Task: estimate the SevenNet-l3i5 (machine-learned potential) result for ordered MgSn1.5Ge1.5O4 [Pm, No. 6].
Answer: formation energy -1.45 eV/atom

Q: What does WC give for the (110) surface plane of silicon-II (11.9 Å film) (remark: doubtful: the k-mesh, or the interpolation on it, may be too coarse)?
A: The density of states within about 0.2 eV of the Fermi level is 0.428 states/eV per atom.

Task: estimate the GGA-PBE result for a neutral Ti vacancy in rock-salt TiC [Fm-3m] (32-atom cell, Ti-rich) (remark: doubtful: it includes the strain energy of another functional's geometry).
Answer: formation energy 8.68 eV

Q: What does HSE06+D3(BJ) give for the (10-10) surface plane of 2H-aluminum nitride (5.4 Å film)?
A: The calculated band gap is 3.73 eV.
When bulk AlN (2H, P63mc) is measured, the band gap is 6.2 eV (direct).

Q: What does RPBE give for ordered Al0.5Ga0.5As [P4/mmm, No. 123]?
A: The volume is 19.6 Å³/atom.

Q: What does revPBE give for beta-BaZn2P2 (remark: doubtful)?
A: The density of states within about 0.2 eV of the Fermi level is 0.034 states/eV per atom.

Task: estimate the LDA result for the (100) surface of In5P2Sb3 [Imm2] (6.6 Å film).
Answer: calculated band gap 0.37 eV

Q: What does LDA give for a 2D slab of germanium telluride [Ibam, No. 72] (1 layer)?
A: The electron affinity is 4.84 eV.
Experiment gives GeTe (R3m) an electron affinity of 4.2 eV (2e+20 carriers per cm³, from Al-Al2O3-GeTe junction, tunnelling).

Task: estimate the GGA-PBEsol result for NiRu3GeSi [Pmn21, No. 31].
Answer: density 10.07 g/cm³, mean distance to the nearest neighbour 2.411 Å, lattice constant a 4.036 Å, lattice constant b 5.135 Å, lattice constant c 7.364 Å and mean distance from Ni to its 13 nearest neighbours 2.678 Å

Task: estimate the PBE+D3(BJ) result for a 2D slab of ordered Sb2S1.5Te1.5 [Cm, No. 8] (1 layer).
Answer: formation energy -0.12 eV/atom

Task: estimate the GGA-PBE result for a 2D slab of tungsten trisulfide [P4/ncc, No. 130] (2 layers).
Answer: ionization potential 5.84 eV

Task: estimate the GGA-PBE result for Sc4PdPt3Sb4 [P-43m] (remark: doubtful: it includes the strain energy of another functional's geometry).
Answer: formation energy -1.07 eV/atom

Task: estimate the GGA-PBEsol result for Ba4BiSb [I4mm].
Answer: formation energy -0.85 eV/atom

Task: estimate the GGA-PBE result for a neutral missing Ta atom (V_Ta) in monoclinic lanthanum tantalate (24-atom cell).
Answer: net spin moment of the cell 1 μB and largest spin moment on one atom 0.332 μB

Q: What does SCAN give for chalcopyrite magnesium silicon nitride [I-42d, No. 122]?
A: The calculated smallest direct gap is 4.238 eV.
When MgSiN2 (Pna21) is measured, the smallest direct gap is 6.35 eV (film, optical transmittance).

Q: What does PET-OMat-S (machine-learned potential) give for a neutral missing Si atom (V_Si) (site 6 of 8) in GeSi8C3 [P3m1, No. 156] (36-atom cell, from the pure elements)?
A: The formation energy is -1.39 eV.

Q: What does r²SCAN give for the (100) surface of CsAg3S2 [C2/m] (14.6 Å film)?
A: The mean distance to the nearest neighbour is 2.650 Å, the distance between the film's outermost nuclei is 14.88 Å and the shortest distance between two atoms is 2.312 Å.

Task: estimate the r²SCAN result for the (100) surface plane of NiCu6 [C2/m, No. 12] (8.4 Å film).
Answer: density of states within about 0.2 eV of the Fermi level 0.418 states/eV per atom

Task: estimate the HSEsol result for a 2D slab of BiSbTe3 [R3m, No. 160] (2 layers).
Answer: calculated band gap 0.81 eV

Task: estimate the r²SCAN result for the (11-20) surface of Hg3S2Te [P3m1] (8.8 Å film).
Answer: electron affinity 4.51 eV

Task: estimate the GGA-PBEsol result for a neutral missing Fe atom (V_Fe) (site 4 of 4) in Fe7Ni [Cmmm, No. 65] (32-atom cell).
Answer: density of states within about 0.4 eV of the Fermi level 1.055 states/eV per atom, spin polarisation near the Fermi level -10.19 %, net spin moment of the cell 67.23 μB and largest spin moment on one atom 2.502 μB

Q: What does PBE+D3(BJ) give for a 2D slab of Sn3SeS5 (remark: doubtful)?
A: The electron affinity is 4.91 eV.

Q: What does GGA-PBEsol give for iron diantimonide [Pnnm, No. 58] (remark: doubtful)?
A: The density of states within about 0.2 eV of the Fermi level is 0.494 states/eV per atom.

Task: estimate the LDA result for a N-on-O substitution (N_O) (next to 2 Ta) in TaNbO5 [Pm, No. 6] (1 in 20).
Answer: net spin moment of the cell 1 μB and largest spin moment on one atom 0.474 μB